Computed values

Al3GaAs2Sb2 (C2)
functional: HSE06 hybrid DFT
crystallographic density D_x: 4.358 g/cm^3
average nearest-neighbor distance ⟨d_NN⟩: 2.520 Å
cell parameter a: 13.21 Å
unit-cell edge length b: 5.925 Å
length of lattice vector c: 5.926 Å
conventional-cell β: 116.6 degrees

La2Zn3 (P-3m1), fixed Sr2Zn3 cell
functional: HSE06 hybrid DFT
DOS within ~0.2 eV of E_F: 0.754 states/eV per atom

Na5PS (P4/mmm)
functional: PBEsol+D3
remark: doubtful
orientationally averaged effective hole mass (harmonic average): 0.682 m_0

LiRuF6 (R-3)
functional: HISS
lowest zone-centre optic mode frequency (negative when imaginary): 54.94 cm⁻¹

Sc3Co (P63/mmc)
functional: DFT (PBEsol)
E_f: 0.0 eV/atom

SrMgS2O8 (R-3), (0001) plane strained biaxially by -1.5%
functional: HISS
remark: without LO-TO splitting
highest phonon wavenumber at q = 0 (without LO–TO splitting): 1251 cm⁻¹

BiSbV2O8 (P2), +4.5% biaxial strain in the (100) plane, other dimensions held
functional: HISS+SOC
calculated minimum direct band gap: 3.952 eV

In2AlGaSSe3 (Cm)
functional: HSE06+D3
cell volume per atom: 27 Å^3/atom

alpha-Ti (P63/mmc)
functional: GFN1-xTB (tight binding)
cell volume per atom: 18 Å^3/atom
expt.: volume 17.64 Å³/atom (diffraction)

AgCuCdSiTe4 (I-4)
functional: DFT (PBEsol)
remark: without LO-TO splitting
highest phonon wavenumber at q = 0 (without LO–TO splitting): 343 cm⁻¹

PbHg2ZnTe4 (P3m1)
functional: r2SCAN meta-GGA
E_f: -0.3 eV/atom

WTi2TaC4 (R3m)
functional: MACE-MPA-0 (machine-learned potential)
lowest zone-centre optic mode frequency (negative when imaginary): 63.22 cm⁻¹